DFT results

Q: What does Tersoff (force field) give for orthorhombic ordered Ge<sub>0.25</sub>Si<sub>0.75</sub> (Pmn2<sub>1</sub>) (+1.5% biaxial (001) strain at constant perpendicular cell length)?
A: The lowest Γ-point phonon frequency excluding acoustic modes (imaginary reported as negative) is 134.4 cm-1.

Q: What does HSE06@PBE give for monoclinic MgO<sub>3</sub>Si (C2/m) ([010] axis strained uniaxially by +0.75%)?
A: The computed smallest direct gap is 6.511 eV.
In the lab, unstrained MgO3Si (enstatite, Pbca) shows a band gap of 8.8 eV (300 K, normal-incidence specular reflectance).

Q: What does DFT (PBEsol) give for tetragonal O<sub>6</sub>Pb<sub>2</sub>TiZr (I4mm) ([001] axis strained uniaxially by +1.6%)?
A: The mean high-frequency relative permittivity is 6.756, the n<sub>∞</sub> (orientational average) is 2.599 and the birefringence Δn (n<sub>e</sub> − n<sub>o</sub>) is -0.072.
Experimentally, PbZr0.5Ti0.5O3 (alloy, P4mm) has a refractive index of 2.54 (film, ellipsometry at 633 nm). Experimentally, PbZr0.5Ti0.5O3 (perovskite, P4mm) has an electronic permittivity of 5.64 (film, spectroscopic ellipsometry).

Task: estimate the DFT (PBEsol) result for rhombohedral AgBiSeTe (R3m).
Answer: effective mass of electrons 0.35 m_e

Q: What does DFT-LDA give for Y2InN3 (I4/mmm)?
A: The hole effective mass m<sub>h</sub>* harmonically averaged over directions is 0.373 m_e.

Q: What does DFT (PBEsol) give for a nanosheet of Re1 Se4 W1 (under an in-plane biaxial strain of +1.2%)?
A: The near-Fermi-level density of states (DOS, window half-width ≈ 0.2 eV) is 0.264 states/eV per atom, the strain energy per atom is 4.246 meV/atom and the average in-plane stress (tensile positive) is 1.766 N/m.

Task: estimate the revPBE result for orthorhombic O<sub>5</sub>Ta<sub>2</sub> (Cmmm) (+1.5% isotropic strain within the (001) plane) (remark: without LO-TO splitting).
Answer: maximum zone-center phonon frequency (no LO-TO splitting) 753 cm-1

Task: estimate the vdW-DF2 result for CaMn2Pb2 (I4/mmm) (remark: not the ground state; doubtful: it includes the strain energy of another functional's geometry).
Answer: E<sub>f</sub> 0.18 eV atom⁻¹